First-principles data

SnSi3CGe3 [Pmm2] / LAK / density of states within about 0.4 eV of the Fermi level: 0.112 states/eV per atom
RuPdSi4 [R-3m] / DFT-PBEsol / density of states within about 0.4 eV of the Fermi level: 0.352 states/eV per atom
CdSn5O6 [Pmm2], nitrogen substituting for oxygen (N_O) (site 2 of 4), with 16.7% nitrogen / DFT (LDA) / density of states within about 0.4 eV of the Fermi level: 0.160 states/eV per atom
B2 NiGa [Pm-3m], Pb substituting for Ga, 1 in 16 / DFT-PBE / density of states within about 0.4 eV of the Fermi level: 0.483 states/eV per atom
Ti2CN [R-3m] / AM05 / density of states within about 0.4 eV of the Fermi level: 0.306 states/eV per atom
Ni [Im-3m] / WC / density of states within about 0.4 eV of the Fermi level: 1.999 states/eV per atom / spin polarisation near the Fermi level: -43.81 % / largest spin moment on one atom: 0.512 μB; vs observed: Ni (Fm-3m): ordered moment 0.6 μB (for Ni, reduced to saturation at 0 K)
NbWSe4 [P-3m1] / DFT (LDA) / density of states within about 0.4 eV of the Fermi level: 0.404 states/eV per atom
Si3CSn2 [P3m1], neutral C-on-Si antisite (next to 1 C), 24-atom cell / DFT-PBEsol / density of states within about 0.4 eV of the Fermi level: 0.179 states/eV per atom
MnFe2Pd2Ni7 [Pm] / DFT-PBE / density of states within about 0.4 eV of the Fermi level: 0.807 states/eV per atom / spin polarisation near the Fermi level: -46.27 % / largest spin moment on one atom: 3.486 μB
PtMg2 [Fm-3m], cadmium substituting for magnesium (Cd_Mg), 1/16 substitution / DFT-PBE / density of states within about 0.4 eV of the Fermi level: 0.311 states/eV per atom
MgAl4 [P-1], Pb substituting for Mg, 1 in 7 / DFT-PBEsol / density of states within about 0.4 eV of the Fermi level: 0.405 states/eV per atom
V2AlGaO6 [R3] / vdW-DF2 (remark: doubtful) / density of states within about 0.4 eV of the Fermi level: 0.369 states/eV per atom / spin polarisation near the Fermi level: 99.53 %